DFT results

full-Heusler ScCo₂Sn, +3% biaxial (001) strain at constant perpendicular cell length | MS1 | near-Fermi-level density of states (DOS, window half-width ≈ 0.2 eV): 1.009 states/eV per atom | avg. Fermi velocity v_F: 2.585 10⁵ m/s | degree of spin polarisation around E_F: -52.19 % | largest atomic spin magnetic moment: 1.317 Bohr magnetons; vs experiment: unstrained ScCo2Sn (Fm-3m): ordered moment 0.55 μB (for Co, magnetization at 5 K)
Ba₂InO₃F (space group P4/nmm), (001) plane strained biaxially by -2% | GW (G0W0@HSE06) | calculated energy gap: 4.23 eV; vs experiment: unstrained Ba2InO3F (P4/nmm): band gap 4.28 eV (powder, diffuse reflectance)
W₂InSi₃ (space group P4mm) | PBEsol | lowest q = 0 optical phonon frequency ν_opt (minus sign if imaginary): 116.4 cm^-1 | basal-plane resistivity due to electron-phonon scattering at 300 K: 22.51 μΩ cm | phonon resistivity ρ_ph parallel to c at T = 300 K: 400.9 μΩ cm | electron-phonon coupling constant λ: 0.235 | electron mean free path at 300 K: 7.263 nm
K₂Al₂Po₃Te (space group Fmm2) | MS1 | electron effective mass: 0.34 m0
InNiSn (space group P4/nmm) | PBEsol (remark: without LO-TO splitting) | highest-frequency Γ mode without LO–TO splitting: 190 cm^-1
Ti₃Cu₂ (space group I4/mmm), P = 4 GPa | r2SCAN | calculated energy gap: 0.00 eV
ordered Cd₀.₂₅Zn₀.₇₅Se₀.₇₅Te₀.₂₅ (space group Cm) | Stillinger-Weber (force field) (remark: without LO-TO splitting) | highest-frequency Γ mode without LO–TO splitting: 319 cm^-1
ordered Hf₀.₂₅Ti₀.₇₅S₂ (space group R3̄m) | PBEsol | formation energy from the elements: -1.39 eV per atom
Cd₂La₂CuAgP₄ (space group Cm) | HSE06 | calculated energy gap: 0.80 eV
SrGaScS₄ (space group P4/nbm) | r2SCAN | formation energy from the elements: -1.68 eV per atom
ordered CuIn₀.₅Al₀.₅S₂ (space group I4̄2m), -3% [001] uniaxial strain | PBEsol | V/N: 19.2 Å^3/atom
CaMg2P2 (space group P-3m1) | r2SCAN | elastic constant C13: 29.19 GPa | elastic constant C33: 107.8 GPa | elastic constant C44: 49.92 GPa | Voigt-Reuss-Hill Poisson ratio ν_VRH: 0.201 | v_L (polycrystal): 7.295 km s⁻¹ | transverse elastic wave velocity in the polycrystal: 4.462 km s⁻¹